According to r²SCAN+rVV10, tin-site indium in Sn2TiSe6 (#164) (with 25% indium) has a computed energy separation between the highest filled and lowest empty states of 0.000 eV.
At the PBE level, the (100) surface of CsO3Cl (Pmn21) (9.8 Å film) shows an electron affinity (EA) of 1.11 eV.
At the PBE+D3 level, a neutral tin-on-sodium antisite in SnNaP (#186) (24-atom host supercell) shows a computed largest eigenvalue gap in the neighborhood of the Fermi level of 0.481 eV and a computed energy separation between the highest filled and lowest empty states of 0.000 eV. Experimentally, undoped SnNaP (P63mc) has an optical gap of 0.95 eV (from a Tauc plot for an indirect gap, at an unstated temperature, by diffuse reflectance).
According to r²SCAN, the (11-20) surface of Nb2WCN2 (P3m1) (7.4 Å film) (remark: doubtful: it includes the strain energy of another functional's geometry) has an E_surf of 3.32 J m⁻².
According to PBEsol, a Ga2NAs(11-20) slab (#160) (d_slab = 5.4 Å) has a mean nearest-neighbor separation of 2.043 angstrom, an extent of the slab's atomic coordinates along the surface normal of 4.534 angstrom and a min. internuclear distance of 1.872 angstrom.
At the r²SCAN level, InScO3 (#148) shows a computed minimum direct band gap of 4.100 eV.
At the PBE+D3(BJ) level, a nanosheet of HfSSe (#10) (1L) shows an electron affinity (EA) of 5.14 eV.
According to r²SCAN, a neutral missing oxygen atom (site 3 of 3) in Ti3NbO8 (#65) (24 atoms per supercell, pure elements as reference) (remark: doubtful) has an energy of formation of 5.82 eV.
According to PBE+D3(BJ), a neutral missing selenium atom (site 3 of 3) in ordered MoSe1.5Te0.5 (#156) (in-plane strain: -1.5% biaxial, plane: (0001), cell size: 24 atoms, μ_i = μ_i(pure element)) has an energy of formation of 3.07 eV.
At the PET-OMat-S (machine-learned potential) level, the neutral hydrogen interstitial in rutile germanium dioxide (#136) (Ge-rich environment, 24 atoms per supercell) shows an energy of formation of 0.90 eV.
At the LDA level, the (001) surface of rock-salt TiN (Fm-3m) (10.4 Å film) shows an electronic density of states near the Fermi level (within about 0.2 eV) of 0.409 states/eV per atom.
According to r²SCAN, a vacancy-ordered double perovskite cesium hexabromoplatinate(110) slab (d_slab = 7.5 Å) has an E_surf of 0.12 J m⁻².